First-principles data

| Crystal | Space group | Case | Method | Remark | Result | measured |
|---|---|---|---|---|---|---|
| vacancy of Pb paired with a vacancy of O at the head-to-tail 90° domain wall on (101) in tetragonal PbTiO3 | - | charge 0, defect at (0, 0, 0) and (-0.5, -0.5, 0) of the non-polar parent's cell, one defect per 89 Å² of wall | r2SCAN+rVV10 | not checked against measurements; a lower bound | overall DW propagation barrier across the defect site (easier direction) 0.328 eV; ΔE_barrier for the DW to pass the defect, overall, harder direction 0.712 eV; domain-wall motion barrier without the defect, for the same wall area 0.043 eV | - |
| CHC on I/Ir(111) at an I precoverage of 3.9 atoms/nm² | - | slab area 1.03 × 10⁻¹⁴ cm² per cell | RPBE//rev-vdW-DF2 | the same calculation in rev-vdW-DF2 missed its lab check on clean surfaces | formation energy (reference species: CH4(g), H2(g)) 3.89 eV; adsorption energy difference from the bare surface (positive if weaker) 0.68 eV | - |
| amorphous In-Ga-Zn oxide (In:Ga:Zn = 1:1:4) | - | Zn atom (bonded to 4 O at 1.88 to 2.08 Å) (the 3rd highest in coupling of 3 such), defect-free, quenched sample 2 | LAK on r2SCAN geometries | such values missed their lab check; a learned potential made the glass | ⁶⁷Zn quadrupolar coupling constant C_Q -23.5 MHz | - |
| MgO | Fm-3m | Zn on Mg's site, neutral, 1e20 defects/cm³ | PBEsol (partly with r2SCAN force constants) + T-matrix and Boltzmann transport | the same calculation in r2SCAN missed its lab check | κph at 300 K for a 20 nm phonon-boundary scattering length 18.4 W/mK; κph at 300 K for a 100 nm phonon-boundary scattering length 29.0 W/mK; κph at 300 K for a 1000 nm phonon-boundary scattering length 38.0 W/mK | - |
| (-111) face of bare monoclinic HfO2 | - | ordered monolayer of the sulfonic acid C4H10O3S (R-SO3H → RSO3* + H*, R = butyl, H* on a surface anion), coverage 4.58 molecules nm⁻², 2 per surface cell | rev-vdW-DF2 | this kind of calculation missed its lab check; such tilts were far too large | average chain tilt angle with respect to the surface normal 19 deg | - |
| uncoated Cu2O(111) substrate | - | ordered monolayer of the sulfonic acid C12H26O3S (R-SO3H → RSO3* + H*, R = dodecyl, H* on a surface anion), coverage 3.23 molecules nm⁻², 1 per surface cell | rev-vdW-DF2 | a non-stoichiometric surface may be more stable; includes a rearrangement of the surface | count of tail torsion angles in the gauche state 0 per cell; avg. no. of bonds to substrate 1 per molecule; adsorbate–surface O–Cu bond length 1.86 Å | - |
| substrate-free cubic CeO2 film (Fm-3m fluorite phase, (100) orientation, 8 cation layers) | - | pristine surface | one-shot HSE06 on r2SCAN+rVV10 orbitals and geometries | not checked against measurements | specific surface energy (mean of both faces) 1.52 J m⁻²; energy relative to the bulk cubic (fluorite, Fm-3m) phase 349.9 meV per cation | - |
| plasma-free, thermal ALD of TiSi2 on the Si-terminated (111) face of its C54 polymorph, dosing Ti(C6H6)2 before SiH2Cl2 | - | doses: 10 Pa for 2 s then 100 Pa for 10 s, with 5 s purges | a mean-field microkinetic model on RPBE//rev-vdW-DF2 (worse than guessing on published processes) | this model missed its lab check; the model has no sink for the precursor's carbon, so any that stays limits growth; saturation is unsure, as dense layers rebuild the surface; no growth of TiSi2; that may be false, as this functional puts deposition too far uphill; not yet steady | net growth per cycle (GPC) of Si at 200 °C 0.00 atoms/nm²; net growth per cycle (GPC) of Ti at 200 °C 0.00 atoms/nm² | - |
| oxidative addition PtCl2(CO)(g) + CH3CH2I(g) → Pt(C2H5)Cl2I(CO)(g) | - | - | PW6B95-D3(BJ)//ωB97X-D3(BJ) | the same calculation in ωB97M-V missed its lab check on transition metals' reaction enthalpies | enthalpy change of the reaction at 298 K -71.6 kJ mol⁻¹ | - |
| unsaturated Ga bond with As_2O back-bonds near the interface of Al2O3 on cation-terminated In0.5Ga0.5As(001) | - | 0.5 Å into the In0.5Ga0.5As from interface 1, the upper cation-terminated (001) face of In0.5Ga0.5As against Al2O3, total charge 0, reaction: Ga• + H2 → Ga-H + H | r²SCAN | one path at one site in one model; the released atom ends up bonded, not free; only H's modes are counted; not checked against measurements | zero-point energy of the transition state minus that of the reactant state, with hydrogen -0.067 eV; ΔE_ZPE‡ (forward, D) -0.047 eV; zero-point energy correction to the reverse barrier for hydrogen -0.122 eV; change in reverse barrier height due to zero-point energy, D case -0.087 eV; zero-point vibrational energy (ZPVE) correction to the energy of reaction, with H 0.056 eV; ZPE(final state) − ZPE(initial state), D isotope 0.039 eV | - |
| dissociation of Al(CH3CH(CH2)CH3)Cl* into AlCl* and CH3CH(CH2)CH3* on Al-terminated γ-TiAl(110) | - | - | harmonic transition-state theory on r2SCAN+rVV10//rev-vdW-DF2 | the same calculation in rev-vdW-DF2 missed its lab check on barriers; the slab's lower magnetic state isn't used | log10 of the forward rate coefficient in s⁻¹ at 200 °C 8.1; log10 of the forward rate coefficient in s⁻¹ at 300 °C 8.8; log10 of the forward rate coefficient in s⁻¹ at 400 °C 9.3; base-10 logarithm of the per-site reverse rate constant in s⁻¹ at 300 °C and unit coverages 11.9 | - |
| glassy Ga2O3 | - | O atom (bonded to 4 Ga; to 3 Ga without the defect; 3.09 Å from the defect) at interstitial H (charge -1; as a hydroxyl; nearest metals Ga at 2.6 Å, Ga at 2.6 Å, Ga at 2.8 Å, Ga at 2.8 Å and Ga at 2.9 Å) | r²SCAN | such values missed their lab check; a learned potential made the glass; metals trap two of the electrons, and in HSE06 such forms are almost never as stable as charge +1; the sign means little, as η is near 1 | C_Q (e²qQ/h) of ¹⁷O 1.96 MHz; asymmetry ηQ of the quadrupole coupling tensor 0.94 | - |
| isolated system of one neutral manganese atom and one neutral rhenium atom | - | lowest potential curve found, separated-atom asymptote set to zero | scalar-relativistic LDA | not checked against measurements; lacks spin-orbit coupling, which matters here | E_int at R = 1.6 Å -0.999 eV; E_int at R = 1.8 Å -2.955 eV; E_int at R = 2 Å -2.804 eV; E_int at R = 2.2 Å -2.354 eV | - |
| adsorbate-free Si(100) with buckled Si-Si dimers in a p(2×2) arrangement | - | surface Si atom (bonded to 3 Si, and to B of the adsorbate; 0.3 Å below the adsorbate-free surface's top heavy atom) beside intact adsorbed BH3, coverage 0.85 × 10¹⁴ cm⁻² | HSE06 ΔSCF on r2SCAN+rVV10 geometries | its lab check passed, but had no case like this; partly dissociated, with a bond stretched by over 18% | EB(Si 2p3/2) (adsorbate-free surface E_vac = 0, calibrated to one experimental line) 104.09 eV; Si 2p3/2 core-level shift with respect to the substrate line -0.20 eV | - |
| orthorhombic PtSi | - | - | RPBE//rev-vdW-DF2 | - | formation energy -0.65 eV/atom | formation enthalpy = -120 kJ/mol (298.15 K) |
| decomposition of surface-bound Ru(CO)4 to surface-bound Ru(CO)3 and CO on aluminum-terminated RuAl(100) | - | - | harmonic transition-state theory on rev-vdW-DF2 | this method missed its lab check on barriers; it probably has a faster way to split | log10 of the forward rate coefficient in s⁻¹ at 200 °C 12.2; log10 of the forward rate coefficient in s⁻¹ at 300 °C 12.2; log10 of the forward rate coefficient in s⁻¹ at 400 °C 12.3; base-10 logarithm of the per-site reverse rate constant in s⁻¹ at 300 °C and unit coverages 5.9; base-10 logarithm of the reactive sticking coefficient at 300 °C 0.0 | - |
| one Sr atom on free-standing monolayer 1H-MoS2 with one S vacancy in the upper face | - | where it lands from below | r2SCAN+rVV10 | this method missed its lab check | z coordinate relative to the sheet's mid-plane -3.48 Å | - |
| hexagonal ScPdGe | P-62m | r2SCAN-relaxed structure | r2SCAN+SOC + Boltzmann transport with a constant relaxation time | the same calculation in r2SCAN missed its lab check on Hall coefficients for a constant mean free path | normal Hall coefficient at 295 K (low field along a, negative for n-type conduction) 1.47 ×10⁻¹⁰ m³/C; low-field ordinary Hall coeff. (295 K, B ∥ c, n-type negative) 1.14 ×10⁻¹⁰ m³/C; orientationally averaged weak-field ordinary Hall coefficient at 295 K 1.36 ×10⁻¹⁰ m³/C | - |
| polar orthorhombic (Pca21) Hf0.5Zr0.5O2 with Sc on 12.5% of the cation sites and Ta on 12.5% of the cation sites | - | stress-free, one quasi-random Hf12Zr12Sc4Ta4O64 cell | GGA-PBEsol | not checked against measurements | a-axis lattice parameter 5.222 Å; lattice parameter b 5.005 Å; unit-cell parameter c 5.035 Å | - |
| Ca3Zr2O7 member of the Ruddlesden-Popper homologous series | - | orthorhombic Cmc2_1, stress-free, axes of the undistorted Ruddlesden-Popper cell, a ≤ b | LDA | the same calculation in PBEsol on the r2SCAN+rVV10 structure missed its lab check | a-axis high-frequency permittivity ε∞ 4.42; bb component of the electronic dielectric tensor 4.42; cc component of the high-frequency dielectric tensor ε∞ 4.31 | - |
| hydroxylated bixbyite In2O3(111), with 3.4 bridging OH per nm², after adsorbing 1.1 HF per nm² | - | 1.78 nm² cell | HSE06//r2SCAN+rVV10 | a rebuilt layer, which a real surface needn't reach | valence-band maximum (VBM) of the upper half-slab on the absolute vacuum scale -7.01 eV; E_LUMO − E_vac for the upper half of the slab -4.28 eV | - |
| the gas-phase abstraction Al(CH3)3 + H → Al(CH2)(CH3)2 + H2 | - | - | ωB97M-V//ωB97X-D3(BJ) | this method missed its lab check on activation energies | ΔH‡ (298 K, doublet path, vs. separated reactants) 28.5 kJ mol⁻¹ | - |
| TaN (40-45) twin boundary (WC type) | - | - | r2SCAN + Landauer transport | this method missed its lab check on pure metals' clean boundaries; a lower structure may exist; sensitive to the cell, as the crystal has few channels | specific resistance 67.4 fΩ m²; average electron reflection coefficient 66.4 %; G/A (Landauer) 0.009841 ×10¹⁵ S/m² | - |
| the reaction CHNH2* → CNH2* + H* on Ni(111) | - | - | optB88-vdW//rev-vdW-DF2 | not checked against measurements | ΔE_rxn (species adsorbed separately) -0.62 eV | - |